First-principles data

When CuAgIn2S4 (Ama2, orthorhombic) is calculated with DFT (PBEsol), the mean atomic volume is 22 Å3/atom. We ran MACE-MPA-0+D3(BJ) (machine-learned potential) on Ga2Al2SiO8 (C2/m) and found that its mean atomic volume is 10 Å3/atom. We ran DFT (PBEsol) on InScSe3 (P63/mmc, hexagonal) and found that its mean atomic volume is 26 Å3/atom. When As (arsenic) (Cmce, orthorhombic) is calculated with PBE+D3(BJ), the mean atomic volume is 22 Å3/atom. As measured, it has a volume of 22.43 Å³/atom (diffraction). When Cd2HgSSe2 (Imm2) is calculated with PET-OMAD-S (machine-learned potential), the mean atomic volume is 27 Å3/atom. We ran DFT (PBEsol) on ZrTaW2Si8 (C222, orthorhombic) and found that its mean atomic volume is 14 Å3/atom. When ZrCo6Si6 (P6/mmm, hexagonal) is calculated with WC, the mean atomic volume is 12 Å3/atom. When I-Cu2WS4 (I-42m) is calculated with r2SCAN+D3(BJ), the mean atomic volume is 21 Å3/atom. When Ga2NP (P3m1, trigonal) is calculated with PET-MAD-S 1.6 (machine-learned potential), the mean atomic volume is 16 Å3/atom. When ordered NiGe0.5Si0.5 (Pmc21, orthorhombic) is calculated with r2SCAN+rVV10, the mean atomic volume is 12 Å3/atom. We ran DFT (PBEsol) on ordered In0.5Ga0.5P0.5Sb0.5 (R3m, rhombohedral) and found that its mean atomic volume is 27 Å3/atom. When Mo3Al (Immm) is calculated with PET-MAD-S 1.6 (machine-learned potential), the mean atomic volume is 15 Å3/atom.